DFT results

Crystal & Symmetry & Case & Functional & Remark & Result & experiment \\
\hline
tetragonal Au2GaAlS4 & I-4 & - & DFT-PBE & - & lattice constant a 5.667 Å; lattice constant c 10.72 Å; density 5.971 g/cm³; mean distance to the nearest neighbour 2.351 Å & - \\
orthorhombic SbSBr (antimony sulfobromide) & Pnma & - & HSE06@PBE & - & calculated band gap 2.28 eV & band gap = 2.2 eV (single crystal, photoconductivity spectrum) \\
trigonal Cd2BeSeTe2 & P3m1 & - & revPBE+D3(BJ) & - & hole mass (harmonic mean over directions) 0.267 m_e & - \\
NbVN2 & Pmma & - & MACE-MPA-0 (machine-learned potential) & - & energy relative to the P-6m2 order 38.10 meV/atom & - \\
orthorhombic HfSi2O6 & C222 & - & HSE06@PBE & - & calculated smallest direct gap 6.966 eV & - \\
LaMnCo & Imma & +3% biaxial strain in the (001) plane & DFT-PBEsol & - & net magnetic moment 1.09 μB/atom & - \\
monoclinic TlGaSeTe & Cm & - & PET-OMat-S (machine-learned potential) & without LO-TO splitting & highest zone-center phonon frequency 257 cm-1 & - \\
rhombohedral ScYO3 & R-3c & at 5 GPa & DFT-PBE & - & calculated band gap 3.45 eV & ScYO3 (amorphous): band gap = 6.0 eV (film) \\
HfZrN2Br2 & - & freestanding sheet, +6% uniaxial strain in its plane, at right angles to a shortest lattice vector, other dimensions held & DFT-PBE & doubtful & ionization energy 6.22 eV & - \\
3C-silicon carbide & F-43m & +1% biaxial strain in the (001) plane & GW (G₀W₀@PBE) & - & calculated smallest direct gap 5.567 eV & unstrained SiC (cubic, F-43m): smallest direct gap = 6.0 eV (300 K) \\
monoclinic Ti3V3C2N4 & C2/m & +2.4% biaxial strain in the (001) plane, other dimensions held & GFN1-xTB (tight binding) & - & energy relative to the unstrained cell 16.98 meV/atom; mean in-plane stress, positive in tension 11.64 GPa & - \\
cubic MgHgBi & F-43m & - & DFT-PBEsol & - & lowest optical phonon at the zone centre (negative if imaginary) 85.85 cm⁻¹ & - \\
L11 NiCu & R-3m & -1.2% biaxial strain in the (0001) plane & DFT (LDA) & - & mean Fermi velocity 3.668 10⁵ m/s & - \\
rock-salt indium nitride & Fm-3m & - & HSEsol & - & calculated smallest direct gap 1.756 eV & InN (P63mc): band gap = 0.69 eV \\
RuCo2NiSi8 & Pmmm & +2.4% shear strain between [010] and [100] & GFN1-xTB (tight binding) & doubtful: it relaxed to a cell whose proportions differ from the given one's by over 8% & energy relative to the unstrained cell 1.165 meV/atom; shear stress 1.040 GPa & - \\
alpha-Sn & Fd-3m & - & MACE-MPA-0 (machine-learned potential) & - & volume 35.8 Å³/atom & volume = 34.19 Å³/atom (diffraction) \\
CrSi2 & P6422 & +1.2% uniaxial strain along [0001] & DFT (LDA) & - & mean electron effective mass 0.77 m_e & unstrained CrSi2 (C40, P6222): electron mass = 20.2 m_e (density-of-states) \\
orthorhombic ScInAlN3 & Imm2 & -1% uniaxial strain along [001] & DFT-PBEsol & - & longest distance from Sc to its first shell of neighbours 2.272 Å; mean transverse strain 0.239 % & - \\
cubic Si4GeC3 & P-43m & -3% biaxial strain in the (001) plane & DFT-PBE & - & density 3.713 g/cm³; mean distance to the nearest neighbour 1.976 Å; shortest distance from C to its first shell of neighbours 1.943 Å; longest distance from C to its first shell of neighbours 1.958 Å; strain normal to the (001) plane 2.119 % & - \\
monoclinic In2Al2PSbAs2 & C2 & - & PET-OMAD-S (machine-learned potential) & without LO-TO splitting & highest zone-center phonon frequency 406 cm-1 & - \\
rhombohedral YLuAsBi & R3m & - & PBEsol+SOC & doubtful: it includes the strain energy of another functional's geometry & formation energy -1.15 eV/atom & - \\
hexagonal ordered Mo0.5W0.5N & P-6m2 & +1% biaxial strain in the (0001) plane & PET-OMat-S (machine-learned potential) & - & energy relative to the unstrained cell 3.368 meV/atom; mean in-plane stress, positive in tension 5.138 GPa & - \\
WMo & Cmmm & -4.5% biaxial strain in the (001) plane, other dimensions held & DFT-PBEsol & - & lowest optical phonon at the zone centre (negative if imaginary) 161.4 cm⁻¹ & - \\
SiGe & P3m1 & - & SevenNet-0 (machine-learned potential) & - & volume 22.0 Å³/atom & - \\
cubic PdNi & Pm-3m & - & SevenNet-l3i5 (machine-learned potential) & - & volume 13.4 Å³/atom & - \\
NiAgCu4 & Cm & - & EAM (force field) & doubtful: it relaxed to a cell whose proportions differ from the given one's by over 8% & volume 12.9 Å³/atom & - \\
triclinic SnGeSb4Se8 & P1 & - & DFT-PBE & - & volume 30.1 Å³/atom & - \\
gamma-magnesium hydride & - & +2% biaxial strain in the (001) plane, other dimensions held & TPSS & - & mean electron effective mass 0.43 m_e & - \\
tetragonal InGa2Sb3 & I-4m2 & -1.2% biaxial strain in the (100) plane & PET-OMAD-S+D3(BJ) (machine-learned potential) & - & volume 28.9 Å³/atom & - \\
SnSiO4 & P321 & - & revTPSS & - & hole mass (harmonic mean over directions) 1.504 m_e & - \\
TaMoSe4 & - & freestanding sheet, +2% uniaxial strain in its plane, at right angles to a shortest lattice vector & DFT-PBEsol & - & density of states within about 0.2 eV of the Fermi level 0.596 states/eV per atom; energy relative to the unstrained cell 3.250 meV/atom; uniaxial stress, positive in tension 1.837 N/m & - \\
hexagonal ordered Mg0.5Zn0.5O & P-6m2 & -1.5% biaxial strain in the (10-10) plane, other dimensions held & DFT (LDA) & - & energy relative to the unstrained cell 6.273 meV/atom; mean in-plane stress, positive in tension -5.460 GPa & - \\